Within r²SCANh, Li2O3V in Cc (↑↓↑↓ spin stacking of (100) planes) is found to have a calculated VBM–CBM gap of 2.05 eV.
Zn3WN4 in P21 was studied in PBEsol, where its calculated VBM–CBM gap equals 0.64 eV. In the lab, Zn3WN4 (Pmn21) shows a band gap of 4.0 eV (powder, diffuse reflectance).
HfS2Se2Sn in P3m1 (uniaxial strain ∥ [11-20]: -2.25%) was studied in r²SCAN+D3(BJ), where its calculated VBM–CBM gap equals 0.78 eV.
rock-salt AgCl ((111)-plane biaxial strain: +2.4%, cell clamped out of plane) was studied in PBEsol, where its calculated VBM–CBM gap equals 0.71 eV. As measured, unstrained AgCl (Fm-3m) has a band gap of 3.0 eV.